DFT results

formula  symmetry  system  theory  remark  result  experimental value
Ni7Pd2Fe2Mn  Pmm2  biaxial ε_∥ = +1.5%, (001) plane  rMS-RPBEl  -  electronic density of states near the Fermi level (within about 0.4 eV) 0.628 states/eV per atom; spin polarization near the Fermi level -48.99 %; largest local spin magnetic moment μ_spin 3.647 Bohr magnetons  -
cubic Al3Pu  -  -  MACE-MPA-0 (machine-learned potential)  not the ground state  Hill shear modulus 60.68 GPa; Hill-averaged Young's modulus 143.6 GPa; C11 143.6 GPa; C12 41.60 GPa; C44 68.16 GPa; polycrystalline Poisson's ratio ν (Hill average) 0.183  -
FeMnNbHf  F-43m  -  SG4  -  bulk elastic modulus 211 GPa  -
Ag4Ni3Rh  R3m  -  GGA-PBEsol  -  formation energy 0.24 eV atom⁻¹  -
SnZn2GeAs4  C2  -  r²SCAN  -  a-axis length 8.159 Å; b-axis length 11.49 Å; c-axis length 5.770 Å; mass per unit volume 5.396 g/cm3; average nearest-neighbor distance 2.473 Å  -
tetragonal CuSrO2  -  biaxial ε_∥ = -3.6%, (100) plane  PBEsol+DMFT  -  calculated bandgap 0.00 eV  unstrained CuSrO2 (phase not stated): optical gap = 1.8 eV (charge-transfer gap)
MnBO3  R-3c  -  r²SCAN  -  largest local spin magnetic moment μ_spin 3.876 Bohr magnetons  -
Hf4O4TeS3  I4mm  -  SevenNet-0+D3(BJ) (machine-learned potential)  -  Hill shear modulus 37.63 GPa; Hill-averaged Young's modulus 93.39 GPa; C11 201.0 GPa; C12 43.83 GPa; C13 26.27 GPa; C33 54.49 GPa  -
ZnLi2Br2I2  P1  under uniaxial strain of -1% in the [010] direction  r²SCAN  -  volume 31.2 Å^3/atom  -
AgRh7  Fm-3m  -  PET-OMat-S (machine-learned potential)  -  volume 14.4 Å^3/atom  -
LuY2La3O9  P3m1  -  HSE06+BSE  -  n(589 nm) with excitonic effects 2.151  -
zirconium(IV) molybdate (ZrMo2O8)  C2/m  under uniaxial strain of -0.8% in the [001] direction  rev-vdW-DF2  -  conduction-band effective mass 1.00 m0  -
HfNiSi3  P2/m  +0.8% biaxial strain in the (100) plane  r²SCAN  -  calculated bandgap 0.00 eV  -
NbScN2  P3m1  -  r²SCAN  -  electronic density of states near the Fermi level (within about 0.4 eV) 0.264 states/eV per atom; total energy with respect to the P63/mmc-ordered phase 237.5 meV/atom  -
W2NiCoP4  P-3m1  +4.5% shear, axes [0001] and [1-100]  DFT-LDA  -  electronic density of states near the Fermi level (within about 0.2 eV) 0.333 states/eV per atom  -
Hg4MgS2Se3  R3m  (0001)-plane biaxial strain: -2.25%, cell clamped out of plane  GGA-PBEsol  -  calculated bandgap 0.00 eV  -
VWS4  Cm  -  rev-vdW-DF2  -  volume 17.3 Å^3/atom  -
Al4GaIr5  P4/mmm  +4.5% shear, axes [110] and [001]  HSE12s  -  calculated bandgap 0.00 eV  -
C16H28CuN2O2  C2/c  biaxial ε_∥ = -0.75%, (100) plane  rVV10  -  largest local spin magnetic moment μ_spin 0.539 Bohr magnetons; strain energy per atom -0.105 meV/atom; mean biaxial stress (tension positive) -0.115 GPa  -
RuTa3  P4/mmm  biaxial ε_∥ = -0.75%, (001) plane  MACE-MPA-0 (machine-learned potential)  -  volume 16.9 Å^3/atom  -
BAl6P2As5  Imm2  (001)-plane biaxial strain: +1%, cell clamped out of plane  r²SCAN  -  harmonic average of the effective mass of holes over crystal directions 0.313 m0; strain energy per atom 2.419 meV/atom; mean biaxial stress (tension positive) 1.820 GPa  -
magnesium metasilicate (MgSiO3)  P21/c  biaxial ε_∥ = +3%, (100) plane  r²SCAN+D3(BJ)  -  volume 10.8 Å^3/atom  unstrained MgSiO3 (Pbca): volume = 10.41 Å³/atom (diffraction)
NiPdFe3Mn3  Cmcm  at 3 GPa  GGA-PBEsol  -  first-shell Ni bond distance (max.) 2.426 Å; dilatation ΔV/V -1.532 %  -
YRuH6  C2/m  -  GGA-PBEsol  -  volume 7.6 Å^3/atom  -
Al2InScN4  P3m1  -  PET-OMat-S (machine-learned potential)  -  bulk elastic modulus 152 GPa  -
zirconium monosulfide (ZrS)  F-43m  -  r²SCAN  -  formation energy -1.18 eV atom⁻¹  -
NiIr2  C2/m  -  GGA-PBEsol  -  volume 13.0 Å^3/atom  -
SrMgO4  C2/m  at 12 GPa  r²SCAN  -  conduction-band effective mass 0.81 m0  -
Ru2BC  P-6m2  -  SevenNet-l3i5 (machine-learned potential)  -  volume 10.3 Å^3/atom  -
InB3N3P  Amm2  at 6 GPa  GFN1-xTB (tight binding)  -  electronic density of states near the Fermi level (within about 0.2 eV) 0.268 states/eV per atom  -
Pd8Rh  I4/mmm  (001)-plane biaxial strain: +2.25%, cell clamped out of plane  SCAN+rVV10  -  calculated bandgap 0.00 eV  -
Ta5Se4  I4/m  -  TM  doubtful: it includes the strain energy of another functional's geometry  formation energy -0.55 eV atom⁻¹  -